Calculated properties

L12 Zr₃Al by DFT (r2SCAN) -> volume per atom 20.9 A^3/atom; vs experimental value: volume = 21.18 Å³/atom (diffraction)
beta1-Cu3Al (Fm-3m), at 20 GPa by PET-MAD-S 1.6 (machine-learned potential) -> volume per atom 10.8 A^3/atom
zinc-blende AlP (F4̄3m, cubic), at a pressure of 3 GPa by DFT (PBEsol) -> volume per atom 19.8 A^3/atom
AlB2-type NbB2 (P6/mmm), +1% biaxial strain in the (11-20) plane by DFT (r2SCAN) -> volume per atom 9.4 A^3/atom